Simulation summary

| Crystal | Symmetry | Case | Functional | Remark | Result | experimental value |
|---|---|---|---|---|---|---|
| Hf3Zr6Ti3Fe2Se4 | P31m | at 1.5 GPa | r²SCAN | - | V/N 18.1 Å^3/atom | - |
| UCu₂As₂ | P-3m1 | - | r²SCAN | - | magnetic moment per atom 0.41 μ_B/atom | - |
| HfSnPt₂S₈ | C2/c | - | PBEsol | - | calculated Eg 0.78 eV | - |
| AgCdHgBSe₄ | I-4 | +1% [100] uniaxial strain | r²SCAN | - | calculated Eg 0.31 eV | - |
| InAsF₆ | R-3 | - | rSCAN | - | hole effective mass (harmonic mean over directions) 3.628 m_e | - |
| Ni₃In₂Te₂ | C2/m | under biaxial strain of +1% in the (100) plane | PET-OMAD-S (machine-learned potential) | - | strain energy 1.122 meV/atom; average in-plane normal stress (+ tensile, − compressive) 0.916 GPa | - |
| SrSnO₃ | Imma | - | r²SCAN | - | V/N 13.3 Å^3/atom | SrSnO3 (Pnma): volume = 13.07 Å³/atom (diffraction) |
| Zr₂HgAl | Amm2 | - | PET-OMat-S (machine-learned potential) | - | frequency of the lowest Γ-point optical mode (negative values denote imaginary frequencies) 81.88 cm^-1 | - |
| ZrPt2Se6 | C2/m | +2.4% biaxial strain in the (001) plane, other dimensions held | GW (G0W0@HSE06) | - | calculated Eg 1.43 eV | - |
| Ni2GeSi | P21/m | +2% biaxial strain in the (001) plane | r²SCAN | - | lattice parameter along the a axis 5.338 angstrom; lattice parameter b 3.433 angstrom; unit-cell edge length c 5.616 angstrom; volumetric mass density 7.038 g/cm^3; mean nearest-neighbour distance 2.305 angstrom; shortest Si–neighbor distance in the first coordination shell 2.276 angstrom | - |
| RuPt₂Ni₂Ga₅ | P4mm | at 4 GPa | r²SCAN | - | relative change in volume ΔV/V0 -2.008 % | - |
| Mn5HgS4Se2 | P3m1 | - | HSE06 | - | V/N 24.5 Å^3/atom | - |
| C₁₆F₈I₂ | P2₁/c | at 6 GPa | PBEsol+D3 | doubtful | hole effective mass (harmonic mean over directions) 1.769 m_e | - |
| Pb₄Sn₂STe₅ | P3m1 | - | LDA | - | E_f -0.35 eV/atom | - |
| Au3SbO4 | P-43n | - | PBEsol | - | V/N 14.9 Å^3/atom | - |
| Cu₃InSn₃Bi | Pmm2 | at 3 GPa | SevenNet-0 (machine-learned potential) | - | V/N 21.9 Å^3/atom | - |